DFT results

formula	symmetry	case	experimental value	method	calculated smallest direct gap [eV]
ordered K0.75Li0.25Ge	Pnma	-	-	PBE+D3(BJ)	1.115
Ga4Te2SeS	-	2D slab	-	HSE06@PBE	2.311
AgCl	P6_3mc	-	AgCl (Fm-3m): smallest direct gap = 5.1 eV (roughly, at an unstated temperature, from the absorption edge)	r2SCAN+D4	1.551
AlNbO4	Cmmm	-	-	GW (G0W0 from PBE)	2.910
NaHS	P21/m	-	-	DFT (PBEsol)	3.133
LuBiAl2O6	P4/mmm	-	-	HSE06@PBE	4.290
Cs3ScCl6	Fm-3m	-	-	B3LYP	5.993
CdZnHf2O6	R3	-	-	HSE06@PBE	5.238
HfSn2S3Se3	P3m1	-	-	revPBE	1.248
B1 RbBr	-	-	optical gap = 6.6 eV (lowest absorption peak)	GW (G0W0 from PBE)	6.756
ordered W0.75Mo0.25O3	Pmm2	+1.6% biaxial strain in the (001) plane	-	hybrid DFT (HSE06)	1.399
cubic SnTe	-	-	band gap = 0.18 eV	hybrid DFT (HSE06)	0.231
Ge	-	-	-	hybrid DFT (HSE06)	0.349
CaTiMoO6	P312	+2% uniaxial strain along [0001]	-	DFT (PBEsol)	2.820
YAl3N4	P3m1	-	-	hybrid DFT (HSE06)	3.770
Ba3HfSn2O9	P4/mmm	-2% biaxial strain in the (001) plane	-	HSE06@PBE	3.679
ZrSnGeSi3N8	R3m	-	-	PBE0@PBE	2.897
B3N2As	Cm	on the lattice of B3N2P	-	mBJ	2.337
rutile SnO2	P4_2/mnm	-	band gap = 3.6 eV (n-type)	GW (G0W0 from PBE)	2.404
Li3GaN2	I4_1/amd	-	Li3GaN2 (cubic, Ia-3): band gap = 4.15 eV	DFT (PBEsol)	1.734
C3Ge2Si	P3m1	-	-	PBE0	5.176
Sc2InN3	P-3m1	-	-	GW (G0W0 from PBE)	3.288
GeSi5	P3m1	+2.25% biaxial strain in the (0001) plane	-	LDA (VWN)	0.829
CsICl2	R-3m	+4.5% shear strain between [0001] and [1-100]	-	DFT (PBE)	2.395
ordered WSe1.25Te0.75	P3m1	-0.5% uniaxial strain along [1-100]	-	PBE+D3(BJ)	1.000
ZnHgSSe	P3m1	at 1.5 GPa	-	DFT (r2SCAN)	0.696
SiC	P3m1	+2.4% biaxial strain in the (10-10) plane, other dimensions held	unstrained SiC (3C, F-43m): smallest direct gap = 6.0 eV (298 K)	DFT (PBEsol)	2.700
SeI2	P4_2/mnm	-	-	HSE06@PBE	1.741
K3Li3PAs	R3m	+0.8% biaxial strain in the (0001) plane	-	HSE06@PBE	1.900
ScAl2GaO6	R3	+2.25% shear strain between [1-100] and [0001]	-	DFT (r2SCAN)	5.246
ordered AlP0.5As0.5	R3m	at 2 GPa	-	hybrid DFT (HSE06)	3.014
MgTiO3	I4/mcm	-	MgTiO3 (geikielite, R-3): band gap = 3.7 eV	GLLB-SC	4.275